Calculated properties

β-cristobalite silicon(IV) oxide in I-42d was studied in HSE06, where its calculated energy gap equals 7.59 eV. As measured, SiO2 (phase not stated) has a band gap of 9.0 eV (300 K).
Within HISS, ordered SrCuGe0.5Si0.5 in P4mm is found to have a calculated energy gap of 0.00 eV.
tetrachlorostannane (SnCl4) in I-42m was studied in HSE06+D3, where its calculated energy gap equals 5.06 eV.
Within TM, BeCd2S3 in I-4m2 is found to have a calculated energy gap of 1.76 eV.
hP12-tungsten diboride was studied in HSE06, where its calculated energy gap equals 0.00 eV. Experimentally, WB2 (P63/mmc) has a band gap of 0 eV (metallic, no gap).
Within PBEsol, ordered GeS0.5Se0.5 in I4_1/amd is found to have a calculated energy gap of 0.00 eV. Experiment gives GeS0.5Se0.5 (alloy, Pnma) a band gap of 1.38 eV (polarised absorption and photoreflectance).
Within BEEF-vdW, W5Ta4 in C2/m is found to have a calculated energy gap of 0.00 eV.
SrRhNi in Imma was studied in HSE06, where its calculated energy gap equals 0.00 eV.
Within DD-r²SCANH, MgSiPAs in I2_12_12_1 is found to have a calculated energy gap of 2.12 eV.
Within HSE06, ordered In0.6Ga0.2Al0.2N in R3m is found to have a calculated energy gap of 1.14 eV.
NiRhAl2 in R3m (lattice parameters set to NiAgAl2 values) was studied in HSE06, where its calculated energy gap equals 0.00 eV.
Within LDA, PdSi2 in Fm-3m is found to have a calculated energy gap of 0.00 eV.
Within HSE06, Ba2AuP in R3m is found to have a calculated energy gap of 1.28 eV.
Within vdW-DF, aluminium monoxycarbide (Al2CO) in R-3m is found to have a calculated energy gap of 0.68 eV.
ordered ZnSe0.5S0.5 in P-4m2 ((4,4) superlattice) was studied in DD-r²SCANH, where its calculated energy gap equals 3.18 eV.
Ru2Ni in I4/mmm (lattice parameters set to Ru2Pt values) was studied in HSE06, where its calculated energy gap equals 0.00 eV.
K2MgGeO4 in I-4 was studied in HSE06, where its calculated energy gap equals 5.42 eV.
Within PBE0, GeN3Cl in P2_1/m is found to have a calculated energy gap of 4.60 eV.
Within HISS, dicopper tin trisulfide (Cu2SnS3) in Imm2 (under biaxial strain of +2% in the (001) plane, other dimensions fixed) (remark: doubtful) is found to have a calculated energy gap of 1.07 eV.
Within HSE06, LaAgOSe in P4/nmm is found to have a calculated energy gap of 2.16 eV.
SiC in Imm2 (-0.8% biaxial strain in the (100) plane) was studied in GLLB-SC, where its calculated energy gap equals 1.22 eV. When unstrained SiC (4H, P63mc) is measured, the band gap is 3.26 eV (below 5 K).
3R-molybdenum(IV) selenide was studied in LDA, where its calculated energy gap equals 0.81 eV. Experiment gives MoSe2 (3-layer polytype, R3m) an optical gap of 1.51 eV (nanostructure, 2 layers, photoluminescence).
Cu3Au-type NbIr3 (under 2 GPa pressure) was studied in HSE06, where its calculated energy gap equals 0.00 eV.
Within GW (G0W0@r²SCAN), PdPbCl6 in R-3m is found to have a calculated energy gap of 2.57 eV.